Q: What does DFT (PBE) give for B2 YAu (Pm-3m)?
A: The density of states within about 0.2 eV of the Fermi level is 0.604 states/eV per atom, the mean Fermi velocity is 5.994 10⁵ m/s, the shear modulus (Hill average) is 32.66 GPa, the Young's modulus (Hill average) is 86.91 GPa, the elastic constant C11 is 127.1 GPa and the elastic constant C12 is 64.62 GPa.

Q: What does DFT (PBEsol) give for Fe₃NiB₂ (Fmm2) (+3.6% shear deformation between [100] and [010])?
A: The density of states within about 0.2 eV of the Fermi level is 0.749 states/eV per atom, the spin polarisation near the Fermi level is -17.71 %, the largest spin moment on one atom is 1.966 μB, the energy relative to the unstrained cell is 4.881 meV/atom and the shear stress is 5.013 GPa.

Q: What does SevenNet-l3i5 (machine-learned potential) give for ZnNiB (Pmn21)?
A: The formation energy is -0.09 eV per atom.

Q: What does rev-vdW-DF2 give for TaNbO₅ (Pm) (+2% uniaxial deformation along [100], cell otherwise fixed) (remark: doubtful)?
A: The mean electron effective mass is 0.70 electron masses.

Task: estimate the DFT (PBE) result for In₂GaAs₂Sb (P3m1) (using the In₂GaP₂Sb cell parameters).
Answer: density of states within about 0.2 eV of the Fermi level 0.061 states/eV per atom

Task: estimate the DFT (PBEsol) result for In₂AlSb₃ (C222₁).
Answer: energy relative to the I-4m2 order -4.741 meV/atom

Q: What does DFT (PBE) give for ordered Sn₀.₂₅Ge₀.₇₅ (P3̄m1) (+4.5% (0001) biaxial strain)?
A: The lowest optical phonon at the zone centre (negative if imaginary) is 36.59 cm⁻¹.

Q: What does DFT (PBE) give for Bi3GaBr3 (Pm-3m)?
A: The bulk modulus is 37 GPa.

Task: estimate the MACE-MPA-0 (machine-learned potential) result for YScTa2O8 (P2) (remark: without LO-TO splitting).
Answer: highest zone-center phonon frequency 791 cm⁻¹

Task: estimate the revTPSS result for Al₃Cu₅ (P2/m).
Answer: computed band gap 0.00 eV

When Si3N4 (P31c) at ambient pressure is measured, the optical gap is 5.6 eV (powder, diffuse reflectance edge).
Task: estimate the GFN1-xTB (tight binding) result for alpha-Si₃N₄ (under 1.5 GPa pressure).
Answer: computed band gap 4.81 eV

Q: What does PET-MAD-S 1.6 (machine-learned potential) give for KAgF₂ (P3̄m1) (remark: without LO-TO splitting)?
A: The highest zone-center phonon frequency is 306 cm⁻¹.

In the lab, ZnTe (F-43m) shows a formation enthalpy of -119.2 kJ/mol (zincblende, 298 K).
Task: estimate the DFT (PBE) result for ZnTe.
Answer: formation energy -0.46 eV per atom

Task: estimate the r2SCAN meta-GGA result for a sheet of ordered W₀.₅Mo₀.₅S₂ (uniaxial strain ε_yy = +1%, y in-plane and ⊥ shortest lattice vector).
Answer: transverse strain in the plane -0.239 %

Task: estimate the MACE-MPA-0 (machine-learned potential) result for Cs2InCuO2 (C2/m) (on the lattice of Cs2AgCuO2).
Answer: bulk modulus 22 GPa

Task: estimate the r2SCAN meta-GGA result for K₄ZnP₂ (C222₁) (+4.5% (001) biaxial strain, out-of-plane dimension fixed).
Answer: energy relative to the unstrained cell 16.45 meV/atom and mean in-plane stress, positive in tension 1.759 GPa

Q: What does DFT (PBE) give for WNbCN (Pmm2) (remark: doubtful: it includes the strain energy of another functional's geometry)?
A: The formation energy is -0.58 eV per atom.

Task: estimate the r2SCAN meta-GGA result for Cu2ZnSnS3Se (C2).
Answer: volume 20.6 Å³ per atom

Q: What does PBE+U give for GdGaB₄ (Cmmm)?
A: The net magnetic moment is 0.00 μB per atom.

Q: What does PET-OMat-S (machine-learned potential) give for a sheet of ordered W₀.₅Mo₀.₅Se₂ (uniaxially strained by +2.4% along a shortest lattice vector) (remark: without LO-TO splitting)?
A: The highest zone-center phonon frequency is 329 cm⁻¹.

Task: estimate the SCAN result for 3R-TaS₂.
Answer: density of states within about 0.2 eV of the Fermi level 0.706 states/eV per atom and mean Fermi velocity 2.855 10⁵ m/s

Task: estimate the LDA+U result for Na₂MnCl₄ (Pbam) (+3% strain applied along the [001] axis).
Answer: net magnetic moment 0.71 μB per atom

Q: What does DFT (PBE) give for ordered Al₀.₅Ga₀.₅N (P3m1)?
A: The volume is 11.2 Å³ per atom.

Task: estimate the r2SCAN+SOC result for Ga₃PSb₂ (Imm2).
Answer: volume 25.7 Å³ per atom

Q: What does MACE-MPA-0 (machine-learned potential) give for In3Al3N4As2 (P3m1) (-1.5% biaxial strain in the (0001) plane)?
A: The energy relative to the unstrained cell is 4.004 meV/atom and the mean in-plane stress, positive in tension is -2.537 GPa.

Task: estimate the DFT (PBEsol) result for Fe₅Co₄Ni (R3̄m) (+0.75% (0001) biaxial strain).
Answer: lattice constant a 3.988 Å, lattice constant c 24.11 Å, density 8.605 g/cm³, mean distance to the nearest neighbour 2.403 Å, shortest distance from Ni to its first shell of neighbours 2.426 Å and longest distance from Ni to its first shell of neighbours 2.445 Å

Q: What does DFT (PBE) give for YReOs₂Si₂ (Cmmm)?
A: The volume is 16.6 Å³ per atom.

Task: estimate the DFT-LDA result for CdBeSeTe (Pmm2).
Answer: formation energy -0.43 eV per atom

Q: What does PET-OMat-S (machine-learned potential) give for Si₈C₅Ge₃ (Cm) (+1.2% strain applied along the [001] axis)?
A: The energy relative to the unstrained cell is 1.266 meV/atom and the uniaxial stress, positive in tension is 2.403 GPa.

Q: What does DFT (PBE) give for SnGe (P63mc)?
A: The bulk modulus is 46 GPa.

Q: What does DFT (PBE) give for Al₂GaP₂As (P3m1) (-1% strain applied along the [112̄0] axis)?
A: The mean transverse strain is 0.236 %.

Task: estimate the PET-OMat-S (machine-learned potential) result for Ba₂InAsO₆ (P4/mmm).
Answer: lowest optical phonon at the zone centre (negative if imaginary) -354.5 cm⁻¹